First-principles data

When Al₂GaPSb₂ (P3m1, trigonal) (on the lattice of GaAl2PAs2) is calculated with DFT-PBEsol, the avg. NN distance rNN is 2.385 Å and the mean Sb-site bond distance (CN = 4) is 2.487 Å.
When anatase titanium dioxide (I4₁/amd, tetragonal) (+2% biaxial strain in the (001) plane, other dimensions held) is calculated with DFT-PBEsol, the avg. NN distance rNN is 1.967 Å, the minimum first-shell coordination distance d_min of O is 1.967 Å and the distance from O to its farthest first-shell neighbor is 1.984 Å.
When hcp silver (P6₃/mmc, hexagonal) (+1% biaxial strain in the (0001) plane, other dimensions held) is calculated with DFT-PBEsol, the avg. NN distance rNN is 2.878 Å, the minimum first-shell coordination distance d_min of Ag is 2.878 Å and the distance from Ag to its farthest first-shell neighbor is 2.900 Å.
When MoNbTaC₂ (R3m, rhombohedral) (on the lattice of ZrNbMoC2) is calculated with DFT-PBEsol, the avg. NN distance rNN is 2.178 Å and the mean Ta-site bond distance (CN = 3) is 2.186 Å.
When NiAs-type scandium monotelluride (P6₃/mmc, hexagonal) (+2.4% uniaxial strain along [0001], other dimensions held) is calculated with DFT-PBEsol, the avg. NN distance rNN is 2.933 Å, the minimum first-shell coordination distance d_min of Te is 2.933 Å and the distance from Te to its farthest first-shell neighbor is 2.933 Å.
We ran DFT-r2SCAN on lonsdaleite silicon (+3% biaxial strain in the (10-10) plane, other dimensions held) and found that its avg. NN distance rNN is 2.377 Å, its minimum first-shell coordination distance d_min of Si is 2.377 Å and its distance from Si to its farthest first-shell neighbor is 2.433 Å.
When PdRuHfSi₂ (I-4m2, tetragonal) (on the lattice of HfRuNiSi2) is calculated with DFT-PBEsol, the avg. NN distance rNN is 2.398 Å and the mean Pd-site bond distance (CN = 4) is 2.326 Å.
We ran DFT-PBEsol on In₂Li₃ (R-3m, rhombohedral) (+1.5% shear strain between [1-100] and [0001]) and found that its avg. NN distance rNN is 2.815 Å, its minimum first-shell coordination distance d_min of Li is 2.771 Å and its distance from Li to its farthest first-shell neighbor is 3.281 Å.
When Ga₂Li₃ (R-3m, rhombohedral) (+1.8% shear strain between [0001] and [11-20]) is calculated with DFT-PBEsol, the avg. NN distance rNN is 2.625 Å, the minimum first-shell coordination distance d_min of Li is 2.617 Å and the distance from Li to its farthest first-shell neighbor is 3.170 Å.
When Ti₃BPb (Pm-3m, cubic) (on the lattice of Sc3BPb) is calculated with DFT-PBEsol, the avg. NN distance rNN is 2.507 Å and the mean Ti-site bond distance (CN = 2) is 2.315 Å.
When InCuO2 (R-3m) (on the lattice of LaCuO2) is calculated with DFT-PBEsol, the avg. NN distance rNN is 1.982 Å and the mean In-site bond distance (CN = 6) is 2.405 Å.
When SnPtO₂ (R-3m, rhombohedral) (on the lattice of PtCoO2) is calculated with DFT-PBEsol, the avg. NN distance rNN is 1.871 Å and the mean Sn-site bond distance (CN = 6) is 1.968 Å.
When alpha-magnesium hydride (P4₂/mnm, tetragonal) (+6.75% shear strain between [001] and [100]) is calculated with DFT-PBEsol, the avg. NN distance rNN is 1.923 Å, the minimum first-shell coordination distance d_min of Mg is 1.923 Å and the distance from Mg to its farthest first-shell neighbor is 1.973 Å.
When TiCu (P4/nmm) (on the lattice of TiAu) is calculated with DFT-PBEsol, the avg. NN distance rNN is 2.726 Å and the mean Cu-site bond distance (CN = 14) is 2.932 Å.
When AlScN₂ (P3m1, trigonal) (on the lattice of GaAlN2) is calculated with DFT-PBEsol, the avg. NN distance rNN is 1.872 Å and the mean Sc-site bond distance (CN = 4) is 1.977 Å.
When RbO2 (I4/mmm) is calculated with DFT-PBEsol (remark: doubtful), the avg. NN distance rNN is 1.805 Å and the unit-cell parameter c is 6.809 Å. In the lab, it shows a = 4.215, c = 7.004 Å (293 K, X-ray powder diffraction).
We ran DFT-r2SCAN on Ga₂CuIr (P4/mmm, tetragonal) (on the lattice of IrCuAl2) and found that its avg. NN distance rNN is 2.562 Å and its mean Ga-site bond distance (CN = 8) is 2.577 Å.
We ran DFT-PBEsol on AlBN₂ (P-4m2, tetragonal) (+2% biaxial strain in the (110) plane, other dimensions held) and found that its avg. NN distance rNN is 1.716 Å, its minimum first-shell coordination distance d_min of Al is 1.868 Å and its distance from Al to its farthest first-shell neighbor is 1.868 Å.
When HgY (Pm-3m, cubic) (on the lattice of YZn) is calculated with DFT-PBEsol, the avg. NN distance rNN is 3.050 Å and the mean Hg-site bond distance (CN = 8) is 3.050 Å.
We ran DFT-PBEsol on discandium carbide (Sc₂C) (P-3m1, trigonal) (on the lattice of Ta2C) and found that its avg. NN distance rNN is 2.147 Å and its mean Sc-site bond distance (CN = 3) is 2.147 Å.
We ran DFT-PBEsol on delta-AuSn (P63/mmc) (+3% biaxial strain in the (11-20) plane, other dimensions held) and found that its avg. NN distance rNN is 2.883 Å, its minimum first-shell coordination distance d_min of Au is 2.853 Å and its distance from Au to its farthest first-shell neighbor is 2.919 Å.
We ran DFT-PBEsol on In (I4/mmm) (-1.2% uniaxial strain along [100]) (remark: doubtful: the k-mesh, or the interpolation on it, may be too coarse) and found that its avg. NN distance rNN is 3.275 Å and its strain averaged over the two transverse directions is 0.539 %.
We ran DFT-PBEsol on B3 beryllium sulfide (+1% uniaxial strain along [110], other dimensions held) and found that its avg. NN distance rNN is 2.097 Å, its minimum first-shell coordination distance d_min of Be is 2.097 Å and its distance from Be to its farthest first-shell neighbor is 2.105 Å.
When AgNCO (R3m, rhombohedral) (on the lattice of NaNCO) is calculated with DFT-r2SCAN, the avg. NN distance rNN is 1.483 Å and the mean Ag-site bond distance (CN = 6) is 2.443 Å.
When InScN₂ (R-3m, rhombohedral) (+1.8% shear strain between [0001] and [1-100]) is calculated with DFT-PBEsol, the avg. NN distance rNN is 2.244 Å, the minimum first-shell coordination distance d_min of In is 2.291 Å and the distance from In to its farthest first-shell neighbor is 2.330 Å.
We ran DFT-PBEsol on AlMo₂N (P6₃/mmc, hexagonal) (on the lattice of Ti2AlN) and found that its avg. NN distance rNN is 2.266 Å and its mean Mo-site bond distance (CN = 3) is 2.102 Å.
When layered RhLiO₂ (+1.6% uniaxial strain along [11-20], other dimensions held) is calculated with DFT-PBEsol, the avg. NN distance rNN is 2.084 Å, the minimum first-shell coordination distance d_min of Rh is 2.057 Å and the distance from Rh to its farthest first-shell neighbor is 2.060 Å.
When zinc silicon nitride (ZnSiN₂) (R-3m, rhombohedral) (+3% uniaxial strain along [1-100], other dimensions held) is calculated with DFT-PBEsol, the avg. NN distance rNN is 1.991 Å, the minimum first-shell coordination distance d_min of Si is 1.917 Å and the distance from Si to its farthest first-shell neighbor is 1.970 Å.
We ran DFT-PBEsol on wurtzite zinc oxide (-1.5% biaxial strain in the (0001) plane, other dimensions held) and found that its avg. NN distance rNN is 1.950 Å, its minimum first-shell coordination distance d_min of O is 1.950 Å and its distance from O to its farthest first-shell neighbor is 1.955 Å.
We ran DFT-PBEsol on NiAl (P4/mmm) (on the lattice of NiCu) and found that its avg. NN distance rNN is 2.465 Å and its mean Al-site bond distance (CN = 12) is 2.479 Å.
We ran DFT-PBEsol on A15 Nb₃Sb (-3.6% uniaxial strain along [001], other dimensions held) and found that its avg. NN distance rNN is 2.642 Å, its minimum first-shell coordination distance d_min of Nb is 2.524 Å and its distance from Nb to its farthest first-shell neighbor is 3.192 Å.
When Ta₂VC₃ (P-3m1, trigonal) (on the lattice of ZrTa2C3) is calculated with DFT-r2SCAN, the avg. NN distance rNN is 2.259 Å and the mean V-site bond distance (CN = 6) is 2.242 Å.